First-principles data

When AlTi4N3 (P63/mmc) is measured, the volume is 11.33 Å³/atom (diffraction). At the rVV10 level, AlTi4N3 (space group P63/mmc) shows a volume of 12 Å3/atom. In experiments on FeTe2 (Pnnm), the volume is 21.44 Å³/atom (diffraction). At the HSE06+D3 level, marcasite FeTe₂ (space group Pnnm) shows a volume of 20 Å3/atom. According to DFT (PBE), FeB-type PtY (space group Pnma) has a volume of 22 Å3/atom. In experiments on B12H10O24Zn (P21/c), the volume is 8.94 Å³/atom (296 K, diffraction). According to HSE06 hybrid DFT, B₁₂H₁₀O₂₄Zn (space group P2₁/c) has a volume of 9 Å3/atom.